First-principles data

When BiCaS2Br (C2/m) is calculated with r2SCAN, the hole effective mass (harmonic mean over directions) is 2.420 m0.
We ran PBEsol on ScRhNi2 (P4/mmm) and found that its mean atomic volume is 13.0 Å³/atom.
When Au4Pt3Ni (R-3m) is calculated with MACE-MPA-0 (machine-learned potential), the K_0 is 181 GPa.
When Sc2HfZn6 (P6/mmm) is calculated with optB88-vdW, the enthalpy of formation is -0.34 eV atom⁻¹.
When YMg2 (Fd-3m) is calculated with mBEEF, the enthalpy of formation is -0.11 eV atom⁻¹. As measured, YMg2 (P63/mmc) has a formation enthalpy of -36.01 kJ/mol (calorimetry).
We ran HSEsol on α-PbO2-type GeO2 (Pbcn) (-0.75% biaxial strain in the (001) plane) and found that its calculated smallest direct gap is 4.024 eV. In the lab, unstrained GeO2 (rutile, P42/mnm) shows a band gap of 4.68 eV.
We ran r2SCAN+SOC on D03 triiron aluminide (under biaxial strain of +1.2% in the (111) plane) and found that its magnetic moment per atom is 1.88 μ_B/atom. When unstrained Fe3Al (Fm-3m) is measured, the saturation moment per atom is 1.3 μB.
When Nb2Al3 (P4/m) is calculated with optB88-vdW, the enthalpy of formation is -0.33 eV atom⁻¹.
We ran r2SCAN on CuNiRu (P3m1) and found that its DOS within ~0.2 eV of E_F is 1.039 states/eV per atom and its average Fermi velocity is 3.398 10⁵ m/s.
We ran HSE12s on Ru2CaP2 (Fmmm) and found that its mean atomic volume is 15.7 Å³/atom.
When La3O4Br (P4/mmm) is calculated with MACE-MPA-0 (machine-learned potential) (remark: without LO-TO splitting), the highest phonon wavenumber at q = 0 (without LO–TO splitting) is 502 cm⁻¹.
When La2Hf2O7 (Fd-3m) (on the lattice of Lu2Hf2O7) is calculated with r2SCAN+D3(BJ) (remark: without LO-TO splitting), the highest phonon wavenumber at q = 0 (without LO–TO splitting) is 867 cm⁻¹. As measured, unstrained La2Hf2O7 (pyrochlore, Fd-3m) has a highest zone-centre phonon of 755 cm⁻¹ (powder, highest Raman-active mode, F2g, Raman spectroscopy).
When Ta2O5 (Pmmn) is calculated with DD-r2SCANH, the calculated band gap is 4.55 eV. When Ta2O5 (phase not stated) is measured, the band gap is 4.1 eV (approximate value).
We ran r2SCAN on KCsS2 (Imm2) (remark: doubtful: two programs disagree under PBEsol) and found that its hole effective mass (harmonic mean over directions) is 2.476 m0.
We ran vdW-DF-cx on NbTaHf2Ge2 (Immm) and found that its DOS within ~0.2 eV of E_F is 0.456 states/eV per atom.
We ran PBEsol on Al3InP3Sb (Pmm2) (under biaxial strain of -1.5% in the (001) plane) (remark: without LO-TO splitting) and found that its highest phonon wavenumber at q = 0 (without LO–TO splitting) is 432 cm⁻¹.
When Zr6CuSn (Pm-3) is calculated with PBEsol (remark: without LO-TO splitting), the highest phonon wavenumber at q = 0 (without LO–TO splitting) is 251 cm⁻¹.
When SiGeN2O (P1) is calculated with HSE06, the a is 5.285 Å, the unit-cell edge length b is 5.462 Å, the lattice parameter c is 5.679 Å, the volumetric mass density is 3.926 g/cm³, the average nearest-neighbor distance ⟨d_NN⟩ is 1.700 Å and the minimum first-shell distance around Si is 1.634 Å.
We ran r2SCAN+SOC on PtNb2Ti (Ama2) and found that its DOS within ~0.2 eV of E_F is 0.624 states/eV per atom.
When OsAu5 (Cmmm) is calculated with r2SCAN, the calculated band gap is 0.00 eV.
We ran PET-OMAD-S (machine-learned potential) on SnLa3P4 (Pm-3m) and found that its G_H is 18.80 GPa, its Hill Young's modulus E_H is 51.98 GPa, its Γ-point frequency of the computational cell's topmost phonon branch is 205.6 cm⁻¹, its polycrystalline Poisson's ratio ν (Hill average) is 0.383, its speed of sound (longitudinal, polycrystalline) is 4.337 km s⁻¹ and its polycrystalline shear wave velocity is 1.891 km s⁻¹.
We ran HSE06 on In2HgCu2S5 (Cm) and found that its hole effective mass (harmonic mean over directions) is 0.406 m0.
We ran r2SCAN+rVV10 on Hf2ZrSSe5 (P3m1) (P = 1.5 GPa) and found that its calculated smallest direct gap is 1.163 eV.
When Pt2Ru4WTa (C2/m) is calculated with r2SCAN, the calculated band gap is 0.00 eV.